{"compound": "Ba2WO5", "space_group": "Cmc21", "method": "DFT (r2SCAN)", "calculated band gap [eV]": 3.65, "expt.": "Ba2WO5 (Pnma): band gap 3.9 eV (powder, UV-vis diffuse reflectance)"}
{"compound": "rhombohedral Sr₇Al₆HfO₁₈", "space_group": "R3̄", "method": "a fit to the RPA's screening (on r2SCAN's bands)", "inverse range of the screening [Å⁻¹]": 1.38}